Calculated properties

Y4Sn3Si5 [C2]
functional: GGA-PBEsol
cell volume per atom: 22.3 Å³/atom

Au7Co [Fm-3m, cubic], on the lattice of Ir7Co
functional: HSE03
calculated Eg: 0.00 eV

zinc-blende ZnS [F-43m, cubic]
functional: HSE
formation enthalpy: -0.97 eV/atom
expt.: formation enthalpy = -206 kJ/mol (zincblende, 298.15 K)

C12H12S4 [P21/c, monoclinic], at 2 GPa
functional: SevenNet-0+D3(BJ) (machine-learned potential)
cell volume per atom: 8.8 Å³/atom
expt.: C12H12S4 (P21/c) at ambient pressure: volume = 10.66 Å³/atom (296 K, diffraction)

FeCoPCl [Pmm2, orthorhombic]
functional: r²SCAN
electronic DOS in a window of about ±0.2 eV centered on the Fermi energy: 0.617 states/eV per atom
mean Fermi speed: 2.441 10⁵ m/s

Cu4In2Al2S6TeSe [P1], at 1.5 GPa
functional: GGA-PBEsol
CBM effective mass: 0.13 mₑ

TiV2NbO8 [P2/m, monoclinic], at 7.5 GPa
functional: LAK
electronic DOS in a window of about ±0.4 eV centered on the Fermi energy: 0.354 states/eV per atom
spin polarization near the Fermi level: 98.06 %
largest atomic spin magnetic moment: 1.426 μB

Hf5ZrC2P2 [Amm2, orthorhombic]
functional: r²SCAN
cell length a: 8.596 angstrom
b-axis lattice constant: 3.419 angstrom
lattice parameter c: 10.88 angstrom
ρ: 11.11 g/cm^3
average nearest-neighbour interatomic distance: 2.344 angstrom
shortest bond length from C to its first coordination sphere: 2.240 angstrom

Cu2Sc4AsPSe4 [C222, orthorhombic]
functional: GGA-PBEsol
hole effective mass mh* harmonically averaged over directions: 0.893 mₑ

Nb2MoO8 [Cmm2, orthorhombic], +2% biaxial strain in the (001) plane
functional: r²SCAN
hole effective mass mh* harmonically averaged over directions: 2.428 mₑ
average in-plane stress (tensile positive): 9.253 GPa

HfVMoGa4 [I-4m2]
functional: LDA+SOC
calculated Eg: 0.00 eV

Zr3NbTi2Ge4 [Amm2, orthorhombic], -0.8% biaxial strain in the (100) plane
functional: r²SCAN
cell length a: 3.756 angstrom
b-axis lattice constant: 9.753 angstrom
lattice parameter c: 9.686 angstrom
ρ: 7.046 g/cm^3
average nearest-neighbour interatomic distance: 2.632 angstrom
shortest bond length from Nb to its first coordination sphere: 2.648 angstrom

SnGeSi4N8 [Pm, monoclinic], -0.5% uniaxial strain along [100]
functional: r²SCAN
calculated Eg: 3.35 eV

TaB [Pnma, orthorhombic]
functional: HSE
calculated Eg: 0.00 eV
expt.: TaB (Cmcm): band gap = 0 eV (a metal, no gap)

Ge5Si4C [Imm2, orthorhombic]
functional: BEEF-vdW
electronic DOS in a window of about ±0.2 eV centered on the Fermi energy: 0.050 states/eV per atom

K2TaBr6 [Fm-3m, cubic], +1.5% biaxial strain in the (001) plane, other dimensions held
functional: r²SCAN
electronic DOS in a window of about ±0.2 eV centered on the Fermi energy: 1.022 states/eV per atom
strain-induced change in total energy: 1.336 meV per atom
average in-plane stress (tensile positive): 0.449 GPa

KBa2O6I [R-3], -0.8% uniaxial strain along [11-20]
functional: r²SCAN
cell volume per atom: 16.3 Å³/atom

MgHg2ZnTe4 [R3m]
functional: r²SCAN
cell volume per atom: 26.8 Å³/atom

Sc4Ag2HgAl [R-3m, rhombohedral]
functional: HSE
formation enthalpy: -0.42 eV/atom

wurtzite InN [P63mc, hexagonal], +1.5% shear strain between [11-20] and [1-100]
functional: GFN1-xTB (tight binding)
strain-induced change in total energy: 0.376 meV per atom
stress in shear: 0.460 GPa

CrTiH5 [Immm]
functional: GGA-PBEsol
remark: without LO-TO splitting
highest Γ-point phonon frequency: 2436 cm^-1

LaMnTiSi2 [I-4m2, tetragonal]
functional: r²SCAN
remark: doubtful
single-crystal elastic constant C13: 60.10 GPa
single-crystal elastic constant C33: 161.2 GPa
single-crystal elastic constant C44: 74.60 GPa
largest atomic spin magnetic moment: 3.547 μB
orbital moment m_orb of the most strongly magnetic element: 0.011 μB
Voigt-Reuss-Hill Poisson ratio ν_VRH: 0.235

CaCd2P2 [P-3m1, trigonal], +2% biaxial strain in the (0001) plane, other dimensions held
functional: GGA-PBEsol
lowest zone-centre optic mode frequency (negative when imaginary): 71.61 cm^-1

Ge2Mg2STe3 [P4/mmm, tetragonal]
functional: SevenNet-0 (machine-learned potential)
Voigt–Reuss–Hill shear modulus: 29.58 GPa
VRH-averaged elastic modulus E: 74.32 GPa
single-crystal elastic constant C11: 87.59 GPa
single-crystal elastic constant C12: 43.63 GPa
single-crystal elastic constant C13: 18.37 GPa
single-crystal elastic constant C33: 121.5 GPa